PBE+D3(BJ) gives trigonal VSn2S6 in P-3m1 a formation enthalpy of -0.62 eV per atom. LDA gives orthorhombic InBN2 in Pmmn an electron effective mass m* of 0.25 mₑ. PET-MAD-S 1.6 (machine-learned potential) predicts that rhombohedral ordered ZnSe0.4Te0.6 in R3m has a G_H of 26.58 GPa, an isotropic Young's modulus in the Voigt–Reuss–Hill (VRH) scheme of 68.02 GPa, an elastic stiffness coefficient c11 of 91.10 GPa, an elastic stiffness coefficient c12 of 33.19 GPa, an elastic stiffness coefficient c13 of 28.26 GPa and an elastic stiffness coefficient c33 of 100.9 GPa. GW (G₀W₀@PBE) gives rhombohedral ScAlO3 in R3c a calculated VBM–CBM gap of 7.24 eV. PBEsol gives W an elastic stiffness coefficient c44 of 151.7 GPa, a polycrystalline Poisson's ratio ν (Hill average) of 0.291, a polycrystalline P-wave velocity of 5.254 km/s, a v_t (polycrystal) of 2.851 km/s and an elastic Debye temperature θ_D of 378.1 K. Experimentally, it has a C44 of 160.7 GPa (single crystal, 300 K, adiabatic), a Poisson's ratio of 0.27 (polycrystal, 298 K, typical value, isotropic), a longitudinal speed of sound of 5320 m/s (bcc), a transverse speed of sound of 2.89 km/s (298 K, annealed) and a Debye temperature of 405 K (calorimetric, low-temperature limit). PBEsol predicts that orthorhombic AgCo2Sn in Pmm2 has a net magnetic moment μ of 0.55 Bohr magnetons per atom. Stillinger-Weber (force field) predicts that 6H-ZnS in P63mc (initial space group P63mc, form 1) has an energy relative to wurtzite of 0.00 meV atom⁻¹. vdW-DF-cx predicts that orthorhombic Ag2CuSn in Pmm2 has a formation enthalpy of 0.04 eV per atom. PBE predicts that trigonal HgCd2S2Se in P3m1 has a formation enthalpy of -0.47 eV per atom. PET-OMAD-S+D3(BJ) (machine-learned potential) predicts that rhombohedral ordered In0.5Ga0.5Se0.5Te0.5 in R3m has a V/N of 27.3 Å³ per atom. PBEsol gives monoclinic B4As3Sb in Cm ((001)-plane biaxial strain: -3%) a strain energy E_s of 26.86 meV atom⁻¹ and a mean biaxial stress (tension positive) of -10.17 GPa. LDA gives monoclinic LaYSc2O6 in Cm a hole effective mass (harmonic mean over directions) of 1.749 mₑ. LDA gives hexagonal CuBi in P63/mmc a V/N of 20.2 Å³ per atom. HSE06 gives monoclinic YScSi2O7 in C2 ((001)-plane biaxial strain: +2%) a calculated VBM–CBM gap of 6.40 eV. PET-MAD-S 1.6 (machine-learned potential) predicts that orthorhombic ZrSiO4 in Cmmm (remark: without LO-TO splitting) has a highest phonon wavenumber at q = 0 (without LO–TO splitting) of 863 cm⁻¹. In the lab, ZrSiO4 (zircon, tetragonal, I41/amd) shows a highest zone-centre phonon of 1008 cm⁻¹ (Raman spectroscopy). PBE gives monoclinic ordered Mg0.5Zn0.5WO4 in P2 a calculated minimum direct band gap of 3.117 eV. PBEsol predicts that cubic Rb2BiNbO6 in Fm-3m has a formation enthalpy of -1.87 eV per atom. LDA predicts that W6GaAl in Pm-3 (remark: doubtful: it includes the strain energy of another functional's geometry) has a formation enthalpy of -0.05 eV per atom. PET-OMat-S (machine-learned potential) gives hexagonal MoN in P63/mmc an elastic Debye temperature θ_D of 725.5 K. rSCAN predicts that rhombohedral ordered InTe0.5Se0.5 in R3m has an electron effective mass m* of 0.10 mₑ. RPBE predicts that orthorhombic TiTaC2 in Imma (remark: doubtful: it includes the strain energy of another functional's geometry) has an E − E(R-3m ordering) of -4.580 meV atom⁻¹. MACE-MPA-0 (machine-learned potential) gives rhombohedral CdMnTi2O6 in R3 (remark: without LO-TO splitting) a highest phonon wavenumber at q = 0 (without LO–TO splitting) of 673 cm⁻¹. TPSS gives KBiAlTaO6 in P4mm (remark: doubtful: it includes the strain energy of another functional's geometry) a formation enthalpy of -2.41 eV per atom. rVV10 predicts that hexagonal GaGe in P63mc (using the SnGe cell parameters) has a N(E) within ~0.2 eV of E_F of 0.888 states/eV per atom. PBE gives a two-dimensional (2D) nanosheet of Sc2SeTe2 (uniaxial strain of +2.4% in the sheet plane, transverse to the shortest primitive vector) an electron affinity (EA) of 4.67 eV. PBEsol gives tetragonal MgIn2Te4 in I-4 a ρ_calc of 5.255 g/cm3, an average nearest-neighbour interatomic distance of 2.805 angstrom, an a-axis lattice constant of 6.229 angstrom, a c-axis length of 12.45 angstrom and an average distance from the Mg site to its 4 nearest neighbors of 2.806 angstrom. In experiments on MgIn2Te4 (β-Cu2HgI4 type, I-42m), the density is 5.39 g/cm³. HSE06@PBE gives tetragonal ordered Hf0.75Zr0.25O2 in P-4m2 a calculated minimum direct band gap of 6.380 eV. HSE06@PBE predicts that monoclinic La2YLuO6 in Pm has a calculated minimum direct band gap of 6.055 eV. PBE gives monoclinic H4NiO2BrCl in Cm a V/N of 13.7 Å³ per atom. PBE gives tetragonal ordered Mg0.25Cd0.5Zn0.25Se in I-4 a calculated VBM–CBM gap of 1.12 eV. PBE+rVV10L predicts that monoclinic MoFeB8 in C2/m (remark: doubtful: it includes the strain energy of another functional's geometry) has a formation enthalpy of -0.15 eV per atom. PBE gives tetragonal ordered Hf0.25Ti0.25Zr0.5O2 in I-42m (remark: doubtful: it includes the strain energy of another functional's geometry) a formation enthalpy of -3.34 eV per atom.